{"formula": "rhombohedral K₄PtS₂", "sg": "R-3m", "xc": "DFT-HSE06", "theoretical lowest direct bandgap [eV]": 2.33, "calculated density [g/cc]": 3.21, "decomposition energy (negative if stable) [meV/atom]": 4}
{"formula": "NaCu3Se2", "sg": "R3m", "xc": "DFT-HSE06", "theoretical lowest direct bandgap [eV]": 0.18, "calculated density [g/cc]": 5.51, "decomposition energy (negative if stable) [meV/atom]": 59}
{"formula": "trigonal As₂K₂S₆Sn", "sg": "P-3", "xc": "DFT-r2SCAN", "mean atomic volume [Å³/atom]": 25.9, "experiment": "volume 25.59 Å³/atom (293 K, diffraction)"}
{"formula": "NbVO2", "sg": "Cmmm", "xc": "DFT-r2SCAN", "calculated density [g/cc]": 6.39, "cohesive energy [eV atom⁻¹]": 6.39, "density of states at the Fermi energy [per eV per atom]": 0.56}
{"formula": "tetragonal Lu₂O₈ThW", "sg": "I-4", "xc": "DFT-r2SCAN", "mean atomic volume [Å³/atom]": 13.0}
{"formula": "hexagonal C₂WY", "sg": "P6₃/mmc", "xc": "DFT-r2SCAN", "mean atomic volume [Å³/atom]": 12.5}
{"formula": "orthorhombic Nb₂Sn₂Ta₃Ti", "sg": "Pmm2", "xc": "DFT-PBE", "bulk modulus [GPa]": 162}
{"formula": "K3Fe5S9", "sg": "P-3m1", "xc": "r2SCAN+rVV10", "mean atomic volume [Å³/atom]": 20.6}
{"formula": "orthorhombic GdLiO₂", "sg": "Pnma", "xc": "DFT-r2SCAN", "calculated density [g/cc]": 6.30, "decomposition energy (negative if stable) [meV/atom]": -1, "cohesive energy [eV atom⁻¹]": 5.89}
{"formula": "tetragonal K₂Li₄Te₃", "sg": "I4/mmm", "xc": "DFT-r2SCAN", "bulk modulus [GPa]": 23}
{"formula": "tetragonal Al₂ZnZr", "sg": "P4/mmm", "xc": "DFT-r2SCAN", "ΔE_f [eV atom⁻¹]": -0.52}
{"formula": "Na2ZrGeSe4", "sg": "C2/c", "xc": "r2SCAN+rVV10", "ΔE_f [eV atom⁻¹]": -1.21}
{"formula": "tetragonal CaCu₄MgO₈", "sg": "I-4", "case": "temperature: 1600", "xc": "PET-MAD, by classical dynamics at 300 K", "linear thermal expansivity at 300 K by molecular dynamics using a universal machine-learned force field [10⁻⁶/K]": 13.2}
{"formula": "monoclinic AgLiO₂", "sg": "C2/m", "xc": "DFT-r2SCAN", "first-step weight loss due to O₂ release [%]": 3.6}
{"formula": "BaB2O2F4", "sg": "C2", "xc": "DFT-HSE06", "theoretical E_gap [eV]": 8.37}
{"formula": "tetragonal ordered LiIn₀.₅Al₀.₅Te₂", "sg": "I-4", "xc": "HSEsol", "magnetic moment [μB per atom]": 0.00}
{"formula": "triclinic CrF₂O₄Re", "sg": "P1", "xc": "r2SCAN+U", "largest atom-resolved magnetic moment [Bohr magnetons]": 2.32, "magnetic polarization J [T]": 0.00, "E(lowest non-FM order) − E(FM) [meV per magnetic atom]": -13.4}
{"formula": "tetragonal KTe₂Tl", "sg": "I4/mcm", "xc": "HSEsol", "magnetic moment [μB per atom]": 0.00}
{"formula": "cubic Ba₃H₃P", "sg": "Pm-3m", "xc": "r2SCAN+rVV10", "magnetic moment [μB per atom]": 0.00}
{"formula": "monoclinic Br₃RbTl", "sg": "P2₁/m", "xc": "r2SCAN+rVV10", "calculated density [g/cc]": 5.37, "decomposition energy (negative if stable) [meV/atom]": 91, "cohesive energy [eV atom⁻¹]": 2.69}
{"formula": "orthorhombic AcKS₄Si", "sg": "Ama2", "xc": "HSEsol", "theoretical lowest direct bandgap [eV]": 4.13, "calculated density [g/cc]": 3.95}
{"formula": "LiHS", "sg": "Cmc21", "xc": "DFT-r2SCAN", "mean atomic volume [Å³/atom]": 15.2, "experiment": "LiHS (Ama2): volume 15.90 Å³/atom (diffraction)"}
{"formula": "tetragonal Ir₂SiSnSr", "sg": "P4/nmm", "xc": "DFT-r2SCAN", "calculated density [g/cc]": 10.55, "cohesive energy [eV atom⁻¹]": 5.52, "density of states at the Fermi energy [per eV per atom]": 0.44}
{"formula": "orthorhombic B₃CoW₃", "sg": "Cmcm", "xc": "DFT-r2SCAN", "calculated density [g/cc]": 14.94, "decomposition energy (negative if stable) [meV/atom]": -12, "cohesive energy [eV atom⁻¹]": 7.17, "density of states at the Fermi energy [per eV per atom]": 0.38}